Calculated properties

Q: What does r2SCAN+D4 give for Hᵢ⁰ in ordered In₀.₂Ga₀.₈N (Imm2) (30-atom cell, from the pure elements) (remark: doubtful: it includes the strain energy of another functional's geometry)?
A: The defect formation energy is 2.43 eV.

Task: estimate the rev-vdW-DF2 result for Gaᵢ⁰ in BaAuZn₂Ga (I4mm) (25-atom cell).
Answer: density of states within about 0.4 eV of the Fermi level 0.430 states/eV per atom

Q: What does DFT (r2SCAN) give for Na₂ZnSnS₄ (I-42m)?
A: The shear modulus (Hill average) is 8.88 GPa, the Young's modulus (Hill average) is 24.88 GPa, the elastic constant C11 is 48.78 GPa, the elastic constant C12 is 43.72 GPa, the elastic constant C13 is 30.26 GPa and the elastic constant C33 is 70.57 GPa.

Q: What does r2SCAN+D3(BJ) give for BaAg₂Al (R-3m)?
A: The volume is 26.3 Å³ per atom.

Task: estimate the vdW-DF2 result for Cs₄CrSe₂S₂ (C2) (remark: doubtful: it includes the strain energy of another functional's geometry).
Answer: energy of formation -1.18 eV per atom

Q: What does r2SCAN+D3(BJ) give for a sheet of rhodium(III) bromide (C2/m) (2 layers) (remark: doubtful)?
A: The mean electron mass is 3.25 electron masses.

Task: estimate the TM result for the (100) face of Au₆Cu₃Ga₂ (P-1) (13.7 Å film) (remark: doubtful: the cells may differ in a second way, such as a distortion that only some of them made, so their differences needn't come from the stated change).
Answer: work function 4.68 eV

Q: What does DFT (r2SCAN) give for Ge substituting for Si in WMn2Si (P4/mmm) (1 in 8) (remark: doubtful: the moment doesn't fit the electron count, so bands are partly filled on this k-mesh)?
A: The net spin moment of the cell is 0.653 μB and the largest spin moment on one atom is 0.054 μB.

Q: What does r2SCAN+SOC give for the (110) face of MgRhSb (F-43m) (8.7 Å film)?
A: The work function is 4.15 eV.

Task: estimate the DFT (r2SCAN) result for Nb(Cr)⁰ (site 2 of 2) in NbMoCr₂N₂ (P4mm) (24-atom cell).
Answer: mean outward shift of the defect site's first shell of neighbours 0.076 Å and largest shift of a host atom 0.076 Å

Task: estimate the hybrid DFT (HSE06) result for vanadium at the molybdenum position (site 4 of 4) in W₅Mo₇ (P2/m) (1 in 14).
Answer: density of states within about 0.4 eV of the Fermi level 0.381 states/eV per atom

Q: What does MACE-MPA-0+D3(BJ) (machine-learned potential) give for Hf substituting for Ga (site 1 of 2) in GaSe (P-6m2) (1 in 16)?
A: The substitution energy is 0.13 eV.

Task: estimate the DFT-PBEsol result for chalcopyrite CuBSe2 (I-42d).
Answer: energy of formation -0.13 eV per atom

Q: What does DFT-PBEsol give for hcp Al (P63/mmc)?
A: The volume is 16.3 Å³ per atom.
Experimentally, Al (Fm-3m) has a volume of 16.41 Å³/atom (diffraction).

Task: estimate the DFT-PBEsol result for V(Hf)⁰ (site 1 of 6) in Hf₆TiC₅N₂ (Cm) (42-atom cell, from the pure elements).
Answer: defect formation energy 8.26 eV

Q: What does MS1 give for Sc₂TaNbPd₁₂ (I4/mmm)?
A: The computed band gap is 0.00 eV.